compound; space group; system; theory; remark; ω_max(Γ) [cm-1]; experiment
2H-silver aluminate; -; biaxially strained by +1% in the (0001) plane; PBEsol; without LO-TO splitting; 769; unstrained AgAlO2 (3-layer polytype, R-3m): highest zone-centre phonon = 711 cm⁻¹ (powder, Raman)
Hf-Os compound HfOs; Pm-3m, #221; biaxially strained by +1% in the (111) plane; MACE-MPA-0 (machine-learned potential); without LO-TO splitting; 139; -
potassium tetrafluorobromate; I4/mcm, #140; -; PBEsol; without LO-TO splitting; 511; highest zone-centre phonon = 530 cm⁻¹ (Raman spectroscopy)
hexagonal La2O3; P-3m1; +2% uniaxial strain along [0001], other dimensions held; PBE; without LO-TO splitting; 417; unstrained La2O3 (P-3m1): highest zone-centre phonon = 408 cm⁻¹ (single crystal, Raman spectroscopy)
Pb2SeTe; P3m1, #156; at the lattice parameters of Hg2SeTe; PBE; without LO-TO splitting; 129; -
wurtzite aluminum antimonide; -; uniaxial strain ∥ [0001]: -2.25%, transverse dimensions constant; revPBE+D3(BJ); without LO-TO splitting; 346; unstrained AlSb (F-43m): highest zone-centre phonon = 319 cm⁻¹ (infrared reststrahlen reflectivity)
δ-titanium nitride; -; biaxially strained by -0.75% in the (001) plane; PBEsol; without LO-TO splitting; 560; -
zirconium hafnium oxide (Zr3HfO8); P-4m2, #115; biaxially strained by +1.5% in the (001) plane; MACE-MPA-0 (machine-learned potential); without LO-TO splitting; 644; -
ScInN2; R-3m; +3.6% biaxial strain in the (0001) plane; PBEsol; without LO-TO splitting; 538; -
stishovite (silica); P42/mnm, #136; pressure: 3 GPa; PBE; without LO-TO splitting; 919; SiO2 (rutile (stishovite), P42/mnm) at ambient pressure: highest zone-centre phonon = 967 cm⁻¹ (Raman scattering)
rhombohedral Sb; R-3m; -2.4% biaxial strain in the (0001) plane; PBEsol; without LO-TO splitting; 134; unstrained Sb (rhombohedral beta-phase (grey arsenic type), R-3m): highest zone-centre phonon = 149.2 cm⁻¹ (Raman spectroscopy)
3R-WS2; R3m; at 0.5 GPa; GFN1-xTB (tight binding); without LO-TO splitting; 446; WS2 (P63/mmc): highest zone-centre phonon = 438 cm⁻¹ (at 300 K, by infrared reflectance, on a pressed pellet)
palladium tin antimonide (PdSnSb2); R3m, #160; -; PET-OMat-S (machine-learned potential); without LO-TO splitting; 185; -
rutile titanium dioxide; P42/mnm, #136; biaxially strained by +1.5% in the (100) plane; LDA; without LO-TO splitting; 811; unstrained TiO2 (rutile, P42/mnm): highest zone-centre phonon = 826 cm⁻¹ (single crystal, B2g mode)
hexagonal-diamond germanium; P63/mmc, #194; +3.6% shear, axes [11-20] and [0001]; PBE; without LO-TO splitting; 282; unstrained Ge (4-layer polytype, P63/mmc): highest zone-centre phonon = 299 cm⁻¹ (powder, Raman)
D019 trititanium aluminide; -; biaxially strained by -1.5% in the (0001) plane; MACE-MPA-0 (machine-learned potential); without LO-TO splitting; 271; -
Co-Pd-Ni compound CoPd2Ni; Cmmm, #65; -; EAM (force field); without LO-TO splitting; 261; -
ZnCdTe2; P-4m2; -; PET-OMat-S (machine-learned potential); without LO-TO splitting; 163; -
niobium arsenide; I41md, #109; at the lattice parameters of NbP; PET-OMAD-S (machine-learned potential); without LO-TO splitting; 337; unstrained NbAs (body-centred tetragonal, non-centrosymmetric (C4v), I41md): highest zone-centre phonon = 275 cm⁻¹ (single crystal, 300 K, Raman spectroscopy)
Si3C; P-4m2, #115; +3.6% biaxial strain parallel to (001), zero out-of-plane strain; Tersoff (force field); without LO-TO splitting; 789; -
2H delafossite copper gallium oxide; -; -; PBEsol; without LO-TO splitting; 749; CuGaO2 (rhombohedral delafossite, R-3m): highest zone-centre phonon = 729 cm⁻¹ (Raman spectroscopy)
PbSnSTe; Pmm2, #25; -; SevenNet-l3i5 (machine-learned potential); without LO-TO splitting; 180; -
silver nitrite; Imm2, #44; under uniaxial strain of -1.2% in the [100] direction; LDA; without LO-TO splitting; 1306; -
Sc2Ge2Se5; P-3m1, #164; -; rVV10; without LO-TO splitting; 264; -